Simulation summary

Compound & Symmetry & Case & Theory & Remark & Result & experimental value \\
\hline
ZnKP & No. 194 & -1% biaxial strain in the (0001) plane & r²SCAN & - & E$_{strain}$ 2.918 meV/atom; average of the two in-plane principal stresses (tension taken as positive) -1.671 GPa & - \\
Co3PtSi4 & R3 & - & r²SCAN & - & electronic density of states near the Fermi level (within about 0.2 eV) 0.427 states/eV per atom & - \\
tetragonal SrTiO3 & I4/mcm & - & GGA-PBE & without LO-TO splitting & highest optical phonon frequency at Γ 790 cm-1 & SrTiO3 (cubic perovskite, Pm-3m): highest zone-centre phonon 546 cm⁻¹ (earlier experimental reports) \\
NbZrCN & No. 99 & -1.5% uniaxial strain along [001] & r²SCAN & - & average volume per atom 12 Å^3/atom & - \\
TlGaBi2 & P4/mmm & - & GGA-PBE & - & ΔH$_f$ 0.0 eV/atom & - \\
Y$_2$MgTe$_4$ & No. 187 & +1% biaxial strain in the (0001) plane & GGA-PBE & - & average volume per atom 41 Å^3/atom & - \\
Ti$_2$CaSrO$_6$ & No. 121 & +3% shear strain between [100] and [001] & MACE-MPA-0 (machine-learned potential) & - & lowest optical phonon frequency at Γ (imaginary shown as negative) -52.05 cm-1 & - \\
Zn$_2$PCl & No. 187 & - & DFT-LDA & - & electronic density of states near the Fermi level (within about 0.2 eV) 0.147 states/eV per atom; average Fermi velocity 3.557 10⁵ m/s; stiffness matrix element C11 84.33 GPa; stiffness matrix element C12 85.56 GPa; stiffness matrix element C13 41.04 GPa; stiffness matrix element C33 140.2 GPa & - \\
GaInO$_3$ & No. 161 & - & GGA-PBE & - & average volume per atom 12 Å^3/atom & GaInO3 (P63/mmc): volume 11.42 Å³/atom (diffraction) \\
ZrCaO$_3$ & No. 8 & - & SevenNet-0 (machine-learned potential) & - & average volume per atom 13 Å^3/atom & ZrCaO3 (Pm-3m): volume 12.99 Å³/atom (diffraction) \\
Hf$_2$SrBaO$_6$ & No. 25 & at 3 GPa & GGA-PBE & doubtful & directionally averaged hole effective mass (harmonic mean) 1.221 m_0 & - \\
BiCu$_4$Li$_2$AsO$_8$ & No. 99 & on the lattice of Li2Pd4BiAsO8 & GGA-PBE & - & mean nearest-neighbour distance 1.985 Å; avg. NN distance at the Cu site (4 neighbors) 1.965 Å & - \\
Cd$_5$Co$_5$Sr$_2$ & No. 187 & - & SevenNet-l3i5 (machine-learned potential) & without LO-TO splitting & highest optical phonon frequency at Γ 315 cm-1 & - \\
Li8SrMgB4O12 & P2/m & - & GGA-PBEsol & - & m$_e$* 0.58 m_0 & - \\
Mg2Si & Fm-3m & - & GW (G0W0 from PBE) & - & theoretical minimum direct band gap 2.399 eV & smallest direct gap 2.17 eV (roughly, at 77 K, by reflectivity) \\
ZnLi & No. 65 & - & GGA-PBE & - & electronic density of states near the Fermi level (within about 0.4 eV) 0.315 states/eV per atom & - \\